RS-DDH run on C2H6Cl5TaTe (Cmc2_1, #36), at 4 GPa finished: computed minimum direct band gap = 3.159 eV
rev-vdW-DF2 run on ordered ZnS0.5Se0.25Te0.25 (P3m1, #156), -1% uniaxial strain along [0001] finished: computed minimum direct band gap = 0.211 eV
HSE06@PBE run on CdHfO3 (R-3), at 6 GPa finished: computed minimum direct band gap = 4.904 eV
GW (G0W0@r2SCAN) run on GeSc2Se4, two-dimensional structure finished: computed minimum direct band gap = 2.055 eV
evGW@r2SCAN run on La4Y3AlO12 (P-1, #2), +2.4% biaxial strain in the (100) plane finished: computed minimum direct band gap = 7.771 eV
HSE12s run on C4MnNS5 (C2/c), at 1 GPa finished: computed minimum direct band gap = 1.857 eV
hybrid DFT (HSE06) run on PbCa3O4 (Pm-3m) finished: computed minimum direct band gap = 1.577 eV, Hill shear modulus = 64.17 GPa, Young's modulus (Voigt–Reuss–Hill average) = 159.5 GPa, elastic stiffness c11 = 194.6 GPa, elastic stiffness c12 = 57.59 GPa, elastic stiffness c44 = 61.43 GPa
MN12-SX run on ordered In0.25Al0.75P0.5Sb0.25As0.25 (Cm, #8), +1% biaxial strain in the (100) plane finished: computed minimum direct band gap = 1.299 eV
GW (G0W0@r2SCAN) run on AsCl3 (P21/c), at 8 GPa finished: computed minimum direct band gap = 4.349 eV
GW (G0W0@HSE06) run on C4H11NO2S (Pmn21), +2.25% shear strain between [100] and [001] finished: computed minimum direct band gap = 9.854 eV
HSEsol run on ordered ScSbSe1.5Te1.5 (Pm, #6), at 4 GPa finished: computed minimum direct band gap = 0.641 eV
hybrid DFT (HSE06) run on LiAgAlInS4 (I-4, #82) finished: computed minimum direct band gap = 3.080 eV, hole effective mass (harmonic mean over directions) = 1.481 m₀
DD-RSH-CAM run on layered hexagonal MgMoN2, +4.5% shear strain between [11-20] and [0001] finished: computed minimum direct band gap = 2.463 eV, optical transition energy (median) = 5.977 eV
DFT (LDA) run on ordered Cd0.2Zn0.8Se0.6Te0.4 (Cm, #8), -0.8% biaxial strain in the (001) plane finished: computed minimum direct band gap = 0.491 eV
LMBJ run on MgCd2Te3 (Imm2) finished: computed minimum direct band gap = 2.284 eV
HSE06+D3 run on CTe2 (R-3m, #166) finished: computed minimum direct band gap = 1.986 eV, hole effective mass (harmonic mean over directions) = 0.537 m₀, elastic stiffness c11 = 4.55 GPa, elastic stiffness c12 = 4.63 GPa, elastic stiffness c13 = 0.00 GPa, elastic stiffness c33 = 9.36 GPa
hybrid DFT (HSE06) run on body-centered tetragonal NbO2 (I4_1/a, #88), +1% biaxial strain in the (001) plane finished: computed minimum direct band gap = 1.591 eV, strain energy = 2.644 meV atom⁻¹, mean in-plane stress (negative in compression) = 3.691 GPa
DSH run on PbSiTeO6 (P-6c2, #188) finished: computed minimum direct band gap = 5.150 eV
M06-SX run on CaWO4 (R-3m, #166) finished: computed minimum direct band gap = 4.390 eV
hybrid DFT (HSE06) run on Cd5SSeTe3 (R3m), +4.5% biaxial strain in the (0001) plane finished: computed minimum direct band gap = 1.119 eV, strain energy = 28.17 meV atom⁻¹, mean in-plane stress (negative in compression) = 3.136 GPa
evGW@r2SCAN run on Si (C2/m, #12), +3.6% biaxial strain in the (010) plane, other dimensions held finished: computed minimum direct band gap = 1.720 eV [expt.: unstrained Si (Fd-3m): smallest direct gap 3.4 eV (300 K)]
DD-r2SCANH run on O1-NiO2, +3% uniaxial strain along [0001] finished: computed minimum direct band gap = 2.659 eV
DFT-PBEsol run on CaZn2O3 (P3m1), at 12 GPa finished: computed minimum direct band gap = 1.276 eV
LC-ωPBE run on NaHS (P4/nmm, #129) finished: computed minimum direct band gap = 9.533 eV, optical transition energy (median) = 13.82 eV
hybrid DFT (HSE06) run on Hg3Zn5S6Se2 (P3m1), -1.6% biaxial strain in the (0001) plane finished: computed minimum direct band gap = 0.577 eV
GW (G0W0@PBEsol) run on ScGeBiTe4, sheet, +1.5% biaxial strain in its plane finished: computed minimum direct band gap = 1.298 eV
HSE06@PBE run on KLaZrSnO6 (I-4, #82), +2% biaxial strain in the (110) plane finished: computed minimum direct band gap = 5.621 eV
r2SCANh run on ordered Ca3Sn0.5Si0.5O (P4/mmm, #123), +1.2% biaxial strain in the (110) plane finished: computed minimum direct band gap = 0.480 eV
DFT (LDA) run on LuCuSSe (C2/m, #12) finished: computed minimum direct band gap = 1.257 eV
PBEsol+D3 run on C3H20N4S10 (Fmm2, #42) finished: computed minimum direct band gap = 1.603 eV
GW (G0W0@r2SCAN) run on Sn4H8N2S2 (C2/c) finished: computed minimum direct band gap = 3.059 eV
B1WC run on SiBiTe3 (R-3) finished: computed minimum direct band gap = 1.443 eV [expt.: band gap 0.25 eV (infrared absorption edge)]